Calculated properties

formula & symmetry & system & theory & remark & result & measured \\
\hline
CrRu$_2$Zn & Fm$\bar{3}$m & at 10 GPa & HISS & without LO-TO splitting & highest Γ-point phonon frequency 277 cm-1 & - \\
phosphorus trioxide & Fdd2 & - & PET-OMAD-S (machine-learned potential) & - & mean atomic volume 17.8 A^3/atom & P2O3 (P21/m): volume 16.60 Å³/atom (diffraction) \\
Ca$_2$RhNi$_2$ & Immm & - & r²SCAN & - & e-ph coupling constant 0.140; mean free path of electrons at 300 K 17.08 nm & - \\
CuAu-ordered copper gallium diselenide & - & - & HISS & - & mean atomic volume 21.8 A^3/atom & CuGaSe2 (I-42d): volume 21.76 Å³/atom (293 K, diffraction) \\
KClF2 & R-3m & - & GGA-PBEsol & - & mean atomic volume 22.9 A^3/atom & - \\
Ni$_2$Al$_2$Ge & P$\bar{3}$m1 & - & BEEF-vdW & - & electronic DOS in a window of about ±0.2 eV centered on the Fermi energy 0.272 states/eV per atom & - \\
Pt2SSe & P-4m2 & -3% uniaxial strain along [110] & HSE & without LO-TO splitting & highest Γ-point phonon frequency 438 cm-1 & - \\
In2AlAs3 & P63mc & - & HSE & - & calculated direct band gap 1.006 eV & - \\
TiAu4Al & Cmmm & - & r2SCAN+SOC & - & E$_{form}$ -0.46 eV atom⁻¹ & - \\
Ca$_3$PF$_3$ & P2$_1$/m & - & HSE & - & mean atomic volume 20.9 A^3/atom & - \\
ordered SnS$_{0.5}$Se$_{0.5}$ & I4$_1$/amd & lattice fixed to that of Pb$_2$SSe & PET-MAD-S 1.6 (machine-learned potential) & without LO-TO splitting & highest Γ-point phonon frequency 142 cm-1 & - \\
TaSi & Pnma & uniaxially strained by -1% along [001] & HSE & - & softest optical mode frequency at q = 0 (negative if unstable) 104.3 cm-1 & - \\
V3Mo2Pd & P4/mmm & - & PBEsol+DMFT & - & calculated VBM–CBM gap 0.00 eV & - \\
ordered In$_{1.5}$Ga$_{0.5}$S$_{1.5}$Se$_{1.5}$ & R3 & - & PBEsol+D3(BJ) & - & E$_{form}$ -0.56 eV atom⁻¹ & - \\
CaIn$_2$Ge$_2$ & P$\bar{3}$m1 & - & GGA-PBEsol & - & elastic stiffness c33 70.42 GPa; elastic stiffness c44 26.06 GPa; Drude plasma energy ħω_p averaged over directions 2.510 eV; free-carrier plasma energy in the ab plane 2.788 eV; c-axis unscreened plasma energy 1.832 eV; ρ × λ (directional average) 52.14 10⁻¹⁶ Ω m² & - \\
rock-salt MgS & Fm-3m & - & WC & doubtful: it includes the strain energy of another functional's geometry & relative energy vs. the P42/mnm polymorph -172.3 meV per atom & - \\